Within DFT-r2SCAN, ScCo2Sn (space group Fm-3m) (-1.5% biaxial strain in the (001) plane) is found to have an average DOS within approximately ±0.2 eV of the Fermi level of 0.402 states/eV per atom, a Fermi velocity averaged over the Fermi surface of 4.387 10⁵ m/s, a spin polarisation of the electronic states near the Fermi level of 34.63 %, a maximum spin magnetic moment on a single atom of 0.865 μ_B, an energy relative to the unstrained structure of 5.200 meV/atom and an avg. in-plane stress (+ = tension) of -3.883 GPa. Experimentally, unstrained ScCo2Sn (Fm-3m) has an ordered moment of 0.55 μB (for Co, magnetization at 5 K). Within HISS, AlB2-type B2Zr (space group #191) (+1.5% shear strain between [0001] and [1-100]) (remark: without LO-TO splitting) is found to have a maximum zone-center phonon frequency (no LO-TO splitting) of 827 cm^-1.